First-principles data

| Formula | Symmetry | Functional | Volume [Å³ per atom] | measured |
|---|---|---|---|---|
| Pd6GeSbP | P-6 | r2SCAN | 15.6 | - |
| CuMn4V5 | P4/mmm | r2SCAN | 13.2 | - |
| HSI | P21 | r²SCAN+rVV10 | 24.0 | - |
| K2Be3SiAs4 | Cm | r²SCAN+rVV10 | 20.2 | - |
| antiperovskite PbSc3B | - | PBE | 20.5 | volume = 19.75 Å³/atom (diffraction) |
| LiGe | P4/mmm | r2SCAN | 15.5 | LiGe (I41/a): volume = 17.23 Å³/atom (293 K, diffraction) |
| Ba4B2ON4 | C2/m | r2SCAN | 20.3 | Ba4B2ON4 (Cmce): volume = 19.11 Å³/atom (diffraction) |
| AlLi5S4 | Pm | HSE06 | 16.8 | - |
| TiNaAs | P4/nmm | r2SCAN | 21.0 | - |
| Y2B3C2 | Cmmm | r2SCAN | 12.1 | volume = 12.16 Å³/atom (diffraction) |
| MnCoZnO3 | Cc | r2SCAN | 12.1 | - |
| Mo2CuCl7 | P-1 | r2SCAN | 23.2 | - |
| FeLiAs | I-4m2 | r2SCAN | 16.5 | FeLiAs (P4/nmm): volume = 14.94 Å³/atom (100 K, diffraction) |
| SbBrF2 | P21/c | r²SCAN+D4 | 21.2 | - |
| SrB6 | Pm-3m | PBE | 10.6 | - |
| Zr4Y2CN2 | P-3m1 | rev-vdW-DF2 | 17.8 | - |
| NdSb | Fm-3m | r2SCAN | 32.8 | volume = 31.54 Å³/atom (diffraction) |
| InPt2Lu | C2/m | r2SCAN | 18.6 | - |
| EuCN2 | R-3m | r2SCAN | 16.6 | - |
| BeLiBO3 | P21 | r2SCAN | 7.1 | BeLiBO3 (P-1): volume = 8.54 Å³/atom (293 K, diffraction) |
| MgCaLi2C4N2 | Cm | r2SCAN | 11.7 | - |
| AlGaP2 | P63mc | r²SCANh | 20.4 | - |
| Co6Mn3Ge2As | I4/mmm | r2SCAN | 11.6 | - |
| Li2AgF4 | I4/mmm | r2SCAN | 11.7 | - |